DFT results

HSE06 hybrid DFT predicts that the (0001) hexagonal Na$_3$Bi surface (P6$_3$/mmc, No. 194) (4.8 Å slab) has a calculated VBM–CBM gap of 0.58 eV. In experiments on Na3Bi (6-layer polytype, P63/mmc), the band gap is 0.07 eV (film, 4 layers, 4.5 K, scanning tunnelling spectroscopy).
WC predicts that the (001) MnP-type PdSi surface (Pnma, No. 62) (15.4 Å slab) has an E$_{vac}$ − E$_F$ of 4.61 eV.
DFT (PBE) gives a neutral O vacancy (site 3 of 3) in Fe4O3F5 (Amm2) (24-atom cell) a D(E) averaged from about 0.4 eV below to about 0.4 eV above E$_F$ of 0.495 states/eV per atom, a spin polarization near the Fermi level of -17.03 %, a net spin magnetic moment per cell of 0.367 μB and a largest single-site spin moment (m$_{max}$) of 3.636 μB.
DFT (PBE) gives trigonal MnTiAsSb (P3m1, No. 156) a lattice parameter a of 3.744 Å, a c of 6.211 Å, a crystal density of 6.595 g/cm3, a mean nearest-neighbour (NN) spacing of 2.598 Å and a smallest interatomic separation of 2.538 Å.
DFT (PBE) predicts that the (11$\bar{2}$0) NiAs-type CrSb surface (P6$_3$/mmc, No. 194) (8.0 Å slab) has a γ$_{surf}$ of 1.02 J/m2.
HSE06@PBE predicts that the (010) surface of GeSiO4 (P21/c) (6.6 Å film) has a VBM depth below vacuum of 9.87 eV.
r2SCAN meta-GGA gives the (010) Pt2Mo-type VNi$_2$ surface (Immm, No. 71) (8.8 Å slab) a D(E) averaged from about 0.2 eV below to about 0.2 eV above E$_F$ of 1.179 states/eV per atom.
DFT (PBEsol) gives copper at the cobalt position (next to 6 Co, 1 Ge and 6 Si) in rhombohedral ordered CoGe$_{0.25}$Si$_{0.75}$ (R3, No. 146) (on 1 of 16 sublattice sites) a lattice parameter a of 6.267 Å, a c of 7.754 Å, a doped-site bond distance d$_{avg}$, averaged over the 13 nearest neighbours of 2.567 Å and a volume change per atom of 0.905 %.
MACE-MPA-0+D3(BJ) (machine-learned potential) predicts that spinel CdAl2O4 (Fd-3m) has an atomic volume of 10.6 Å³ per atom.
DFT (PBE) predicts that monoclinic In$_3$Ga$_3$AsP$_4$Sb (Pm, No. 6) has a mean interatomic distance between arsenic and its 4 nearest neighbouring atoms of 2.575 Å and a mean interatomic distance between phosphorus and its 4 nearest neighbouring atoms of 2.515 Å.
r²SCAN+rVV10 gives the (001) surface of bcc Fe (Im-3m) (21.2 Å film) an E$_{vac}$ − E$_F$ of 3.84 eV. As measured, it has a work function of 4.4 eV ((001) face, approximate value).
DFT (PBE) gives the (0001) rh-In$_2$O$_3$ surface (4.8 Å slab) an electron affinity χ of 4.16 eV. Experiment gives In2O3 (Ia-3) an electron affinity of 4.5 eV.
vdW-DF-C09 gives a neutral hafnium vacancy in trigonal ordered Hf$_{0.5}$Zr$_{0.5}$Se$_{1.5}$Te$_{0.5}$ (P3m1, No. 156) (24-site supercell) a D(E) averaged from about 0.4 eV below to about 0.4 eV above E$_F$ of 0.276 states/eV per atom.
DFT (PBE) gives a neutral carbon-on-nitrogen antisite defect in cubic Cs$_2$FeCdC$_6$N$_6$ (Fm$\bar{3}$m, No. 225) (32-site supercell) a net spin magnetic moment per cell of 1 μB and a largest single-site spin moment (m$_{max}$) of 0.638 μB.
DFT (PBEsol) predicts that sulfur at the bromine position in cubic ordered KBr$_{0.75}$Cl$_{0.25}$ (Im$\bar{3}$m, No. 229) (on 1 of 12 sublattice sites) (remark: doubtful) has a largest single-site spin moment (m$_{max}$) of 0.696 μB.
PBE+D3(BJ) predicts that a neutral Te vacancy (site 2 of 6) in Bi3SbTe6 (Cm) (30-atom cell) has a calculated max. energy gap near E$_F$ of 0.350 eV and a calculated electronic gap between occupied and empty levels of 0.350 eV.